First-principles data

[GGA-PBEsol] Pb2SnS3 (space group P-3m1): elastic stiffness constant C44 = 51.60 GPa, Voigt-Reuss-Hill Poisson ratio ν_VRH = 0.266, polycrystalline longitudinal elastic wave velocity vl = 3.870 km/s, transverse sound velocity vt of the polycrystalline aggregate = 2.187 km/s, elastic Debye temperature θD = 247.5 K
[optB88-vdW] fcc Ir (space group Fm-3m), at 7.5 GPa: volume = 14.2 A^3/atom; vs lab value: Ir (Fm-3m) at ambient pressure: volume = 14.15 Å³/atom (diffraction)
[GGA-PBEsol] NaCl-type SrSe (remark: without LO-TO splitting): highest phonon wavenumber at q = 0 (without LO–TO splitting) = 137 cm-1; vs lab value: zone-centre TO phonon = 141 cm⁻¹
[revTPSS] B3 In1 N4 (space group P-43m): hole conductivity effective mass (directional harmonic mean) = 1.039 m_0
[GGA-PBEsol] CrB-type CaSi, -0.8% (001) biaxial strain: a = 4.438 Å, lattice parameter b = 10.57 Å, c lattice constant = 3.879 Å, ρ_calc = 2.489 g cm⁻³, mean NN distance = 2.735 Å, distance from calcium to the closest atom in its first coordination shell = 3.039 Å; vs lab value: CaSi (Cmcm): a = 4.59, b = 10.795, c = 3.91 Å (diffraction, on the paper's own axes); unstrained CaSi (orthorhombic, Cmcm): density = 2.39 g/cm³ (298 K)
[GGA-PBE] anti-NiAs-type NbN, -1.2% (0001) biaxial strain: density of states N(E) averaged over approximately EF ± 0.2 eV = 0.183 states/eV per atom, average Fermi velocity = 4.792 10⁵ m/s
[PET-OMAD-S (machine-learned potential)] rorisite (CaFCl) (space group P4/nmm): elastic stiffness constant C44 = 34.16 GPa, Voigt-Reuss-Hill Poisson ratio ν_VRH = 0.281, polycrystalline longitudinal elastic wave velocity vl = 5.581 km/s, transverse sound velocity vt of the polycrystalline aggregate = 3.081 km/s, elastic Debye temperature θD = 400.2 K
[GGA-PBEsol] Al3Ag (space group P4/mmm): ρ_calc = 4.823 g cm⁻³, mean NN distance = 2.820 Å, a = 2.852 Å, c lattice constant = 7.991 Å, mean distance d_avg of the 12 nearest atoms from the Al site = 2.850 Å
[PET-OMAD-S (machine-learned potential)] Lu1 Ru2 Si2 (space group I4/mmm): volume = 15.9 A^3/atom; vs lab value: volume = 16.11 Å³/atom (diffraction)
[PET-OMat-S (machine-learned potential)] rutile MgF2, pressurized to 6 GPa: volume = 10.7 A^3/atom; vs lab value: MgF2 (P42/mnm) at ambient pressure: volume = 10.88 Å³/atom (diffraction)
[GGA-PBEsol] Al4 N3 P1 (space group P-43m): Voigt–Reuss–Hill shear modulus = 82.41 GPa, E_VRH = 210.1 GPa, highest Gamma-point phonon wavenumber of the calculated cell = 565.8 cm-1, ΔE_mix vs. F-43m AlP and F-43m AlN = 267.7 meV atom⁻¹, Voigt-Reuss-Hill Poisson ratio ν_VRH = 0.274, Vickers hardness (empirical model) = 12.44 GPa
[r²SCAN] TiMoN (space group I41md), on the lattice of WMoN: density of states N(E) averaged over approximately EF ± 0.2 eV = 0.662 states/eV per atom, ħω_p (directional average) = 3.364 eV, in-plane Drude plasma frequency = 3.613 eV, Drude plasma frequency for light polarized along c = 2.803 eV, orientationally averaged ρλ figure of merit = 13.33 10⁻¹⁶ Ω m², bulk resistivity × MFP, basal plane = 12.41 10⁻¹⁶ Ω m²
[GGA-PBE] Au1 In1 Pd1 Sn1 (space group P3m1): E_f = -0.28 eV per atom
[LDA] gamma-TiAl (space group P4/mmm), -1.6% uniaxial strain along [110]: density of states N(E) averaged over approximately EF ± 0.2 eV = 0.911 states/eV per atom, average Fermi velocity = 3.704 10⁵ m/s, ħω_p (directional average) = 5.096 eV, orientationally averaged ρλ figure of merit = 8.211 10⁻¹⁶ Ω m², strain energy per atom = 1.085 meV atom⁻¹, uniaxial tensile stress (negative in compression) = -1.410 GPa
[r2SCAN+SOC] In1 P1: hole conductivity effective mass (directional harmonic mean) = 0.168 m_0; vs lab value: hole mass = 0.6 m_e (300 K)
[PET-OMAD-S (machine-learned potential)] Na4IBr3 (space group Pm-3m): transverse sound velocity vt of the polycrystalline aggregate = 1.814 km/s, elastic Debye temperature θD = 197.8 K
[HSE] B3 BeTe, -1% strain applied along the [111] axis: computed minimum direct band gap = 4.366 eV; vs lab value: unstrained BeTe (F-43m): smallest direct gap = 4.2 eV
[PBEsol on HSE06 bands with spin–orbit coupling] C2 Hf1 Si1 (space group P3m1), +0.8% (0001) biaxial strain: isotropically averaged electron mobility μe at room temperature = 543.8 cm²/(V s), electron mobility at room temperature averaged over directions in the strained plane = 754.0 cm²/(V s), mobility of electrons along the normal to the strained plane at room temperature = 123.2 cm²/(V s)
[EAM (force field)] purple plague (AuAl2) (space group Fm-3m), +1% (001) biaxial strain: strain energy per atom = -1.101 meV atom⁻¹, mean in-plane stress (negative in compression) = -0.790 GPa
[GGA-PBEsol] Mo1 N3 Ta2 (space group P-6m2) (remark: doubtful): ρ(300 K) = 73.8 uOhm cm
[LDA] Al1 Li1 Si1 (space group F-43m) (remark: without LO-TO splitting): highest phonon wavenumber at q = 0 (without LO–TO splitting) = 383 cm-1
[GGA-PBEsol] Li3 Sb1 (space group Fm-3m): bulk modulus K = 34 GPa
[PBEsol+D3(BJ)] MgZn2O3 (space group I4/mmm): computed band gap = 1.54 eV; vs lab value: MgZn2O3 (alloy, P63mc): band gap = 3.99 eV (film, optical transmission)
[GGA-PBE] B1 KF: volume = 19.9 A^3/atom; vs lab value: volume = 19.11 Å³/atom (diffraction)